crystal & space group & system & functional & remark & result & measured \\
\hline
PdNi3 & Fm-3m & - & DFT-r2SCAN & - & net magnetization 0.59 μB/atom & Ni0.75Pd0.25 (alloy, Fm-3m): saturation moment per atom = 0.59 μB \\
Na₃GaF₆ & #225 & - & WC & doubtful & harmonic average of the effective mass of holes over crystal directions 3.284 m₀ & - \\
Pt₄Ni₂Ge₃ & #38 & +0.5% uniaxial strain along [001] & PET-OMat-S (machine-learned potential) & doubtful: it relaxed to a cell whose proportions differ from the given one's by over 8% & volume per atom 15.0 Å^3/atom & - \\
InBNP & P3m1 & - & DFT (LDA) & - & electronic density of states near the Fermi level (within about 0.2 eV) 0.358 states/eV per atom & - \\
Fe₂PtNi & #65 & +3% biaxial strain in the (010) plane, other dimensions held & EAM (force field) & - & strain energy per atom 21.57 meV atom⁻¹; mean in-plane stress σ∥ (positive = tensile) 9.114 GPa & - \\
Mn₆ZnGeC₂ & #123 & - & DFT (LDA) & - & electronic density of states near the Fermi level (within about 0.2 eV) 0.811 states/eV per atom; electron spin polarization in an energy window around EF -23.18 %; largest local spin magnetic moment μ_spin 1.363 μ_B & - \\
WC-type MoN & - & -1.5% biaxial strain in the (0001) plane & PET-OMat-S (machine-learned potential) & - & volume per atom 10.0 Å^3/atom & unstrained MoN (P63mc): volume = 10.01 Å³/atom (diffraction) \\
Si₂GeC & #186 & +4.5% biaxial strain in the (0001) plane & DFT (LDA) & - & N(EF) 0.167 states/eV per atom; strain energy per atom 39.42 meV atom⁻¹; mean in-plane stress σ∥ (positive = tensile) 9.227 GPa & - \\
In₃BP₄ & #215 & - & PET-OMat-S (machine-learned potential) & - & Vickers hardness (empirical model) 5.965 GPa; speed of sound (longitudinal, polycrystalline) 5.276 km/s; transverse acoustic velocity vT in polycrystalline form 2.949 km/s; Debye characteristic temperature from elastic data 349.3 K & - \\
TaSnS₂Te₂ & #44 & - & DFT-PBEsol & - & calculated bandgap energy 0.00 eV & - \\
Li₇Cu₂N₃ & #166 & - & DFT (LDA) & - & heat of formation -0.47 eV atom⁻¹ & - \\
BaFe₂Ga₂O₇ & #15 & - & PBE+U & - & net magnetization 0.00 μB/atom & - \\
GeSb₂Te₄ & - & two-dimensional (2D) nanosheet, +2% uniaxial strain along a shortest lattice vector & DFT-HSE06 & doubtful: the step to a band edge, which was taken from another method's bands, may not hold here & calculated bandgap energy 0.40 eV & - \\
ordered Hf₀.₅Zr₀.₅ & #187 & +3% biaxial strain in the (0001) plane & PET-MAD-S 1.6 (machine-learned potential) & - & volume per atom 24.1 Å^3/atom & - \\
ordered Al₀.₅Ga₀.₅N & #123 & -0.5% uniaxial strain along [110] & DFT-PBEsol & - & volume per atom 8.9 Å^3/atom & - \\
CrN & #139 & +1.2% biaxial strain in the (001) plane & DFT (LDA) & - & volume per atom 8.3 Å^3/atom & unstrained CrN (Fm-3m): volume = 8.92 Å³/atom (diffraction) \\